First-principles data

crystal; symmetry; case; observed; method; remark; result
tetragonal SrNi2Si2N; I4/mmm; (100)-oriented surface, 3.8 Å slab; -; HSE06 hybrid DFT; -; calculated electronic band gap 0.00 eV
monoclinic SnGe3S2Te2; Pm; substitutional lead impurity at the germanium site (next to 1 S), 1 out of 12; -; DFT-LDA; doubtful: it includes the strain energy of another functional's geometry; energy of substitution -0.44 eV
orthorhombic Cd3ZnS2Se2; Cmm2; substitutional antimony impurity at the selenium site, 1 out of 8; -; r2SCAN+D4; -; "calculated maximum gap around the Fermi energy 0.369 eV; calculated ε(lowest unoccupied) − ε(highest occupied) 0.333 eV"
tetragonal Ti2NbCN2; I4mm; (110)-oriented surface, 4.3 Å slab; -; r2SCAN meta-GGA; -; "mean nearest-neighbour distance 2.067 Å; z_max − z_min of the slab's atomic positions 2.324 Å; closest atom–atom distance 1.990 Å"
Mo2SeTe3; -; neutral molybdenum on the selenium site in a sheet, 36-atom cell, chemical potentials of the pure elements; -; GGA-PBEsol; -; E_f 4.62 eV
LiNbO3-type magnesium metatitanate; -; -; MgTiO3 (R-3): highest zone-centre phonon 714 cm⁻¹ (powder, 293 K, Raman spectroscopy); MACE-MPA-0+D3(BJ) (machine-learned potential); without LO-TO splitting; highest optical phonon frequency at Γ 802 cm⁻¹
MgZr2Rh; P4mm; (110) surface, 6.8 Å film; -; r2SCAN meta-GGA; -; D(E) averaged from about 0.2 eV below to about 0.2 eV above EF 0.908 states/eV per atom
Heusler FeCo2Ge; -; substitutional gold impurity at the germanium site, 1 out of 8; -; PBEsol+DMFT; -; "largest long-lived d-shell local moment in the paramagnetic state 2.593 μB; largest equal-time local magnetic moment of any d shell 2.777 μB"